Crystal; Symmetry; Case; Theory; Work function [eV]; experiment
monoclinic Sc5O(110) surface; C2/c; -; DFT-r2SCAN; 3.5; -
trigonal CaAg6Ge2(10-12) surface; P-3m1; -; r²SCAN+rVV10; 3.9; -
fcc calcium(100) surface; -; -; DFT-r2SCAN; 2.8; Ca (Fm-3m): work function 2.87 eV
orthorhombic YZrGa3(131) surface; Cmcm; -; DFT-r2SCAN; 4.2; -
L21 TbCu2In(211) surface; -; -; r²SCAN+rVV10; 3.8; -
orthorhombic Hf4ZnN2(023) surface; Cmcm; -; r²SCAN+rVV10; 3.6; -
cubic PtPb2(331) surface; Fm-3m; -; DFT-r2SCAN; 4.0; -
tetragonal Ti5InSb2(101) surface; I4/mcm; -; DFT-r2SCAN; 4.0; -
orthorhombic CaRh2Si(101) surface; Pnma; -; DFT-r2SCAN; 2.8; -
orthorhombic Pr2Ga2Ge(010) surface; Cmcm; -; DFT-r2SCAN; 2.2; -
tetragonal Ti3ZnO(100) surface; P4/mbm; -; DFT-PBEsol; 2.9; -
tetragonal YbNi4P2(201) surface; P42/mnm; no spin; DFT-r2SCAN; 4.1; -
orthorhombic BiMoO4(102) surface; Cmcm; -; DFT-r2SCAN; 4.7; -
hexagonal Zr5CuSb3(11-20) surface; P63/mcm; -; DFT-r2SCAN; 4.0; -
cubic HfW(111) surface; Pm-3m; -; DFT-r2SCAN; 4.0; -
Sc2TeI2; R-3m; (0001) surface; r²SCAN+rVV10; 3.7; -
rhombohedral Y8TiN6(0001) surface; R-3; -; DFT-r2SCAN; 3.9; -
tetragonal Sc2AgSi2(100) surface; P4/mbm; -; r²SCAN+rVV10; 3.3; -
tetragonal MgRu2O6(110) surface; P42/mnm; -; DFT-r2SCAN; 6.6; -
tetragonal Nb8In(210) surface; I4/mmm; -; DFT-r2SCAN; 3.9; -
Heusler Ni2NbGa(111) surface; Fm-3m; no spin; DFT-r2SCAN; 4.8; -
orthorhombic NbNiSi(001) surface; Pnma; no spin; DFT-r2SCAN; 4.1; -
hexagonal GdCo3B2(11-21) surface; P6/mmm; -; DFT-r2SCAN; 3.8; -
orthorhombic tantalum monoboride (TaB); Cmcm; (150)-oriented surface; DFT-r2SCAN; 4.6; TaB (Cmcm): work function 2.9 eV